Calculated properties

With PBEsol, we obtain for Ni₂PtMn in Cmmm, orthorhombic (remark: not the ground state) a V/N of 12.3 Å3/atom. Calculations on CsCl-type AlRu (-3% axial strain in the [001] direction) with PET-OMAD-S (machine-learned potential) yield a V/N of 13.0 Å3/atom. Experiment gives unstrained AlRu (Pm-3m) a volume of 13.39 Å³/atom (diffraction).